First-principles data

With PBEsol, we obtain for LaSbS2Br2 (space group P2_1/c) an atomic volume of 27.3 Å³/atom. As measured, it has a volume of 28.48 Å³/atom (diffraction).
With r²SCAN+D3, we obtain for ytterbium(III) phosphate (YbPO4) (space group I4_1/amd) a ΔHf of -3.13 eV/atom. Measurements on it find a formation enthalpy of -1937 kJ/mol (powder, 298 K, oxide-melt drop solution calorimetry).
Calculations on Cs2ZnGe3S8 (space group P21/c) with AM05 yield an atomic volume of 30.2 Å³/atom. In the lab, it shows a volume of 27.55 Å³/atom (293 K, diffraction).
Calculations on osmium digermanide (OsGe2) (space group C2/m) with PBEsol yield a ΔHf of -0.13 eV/atom.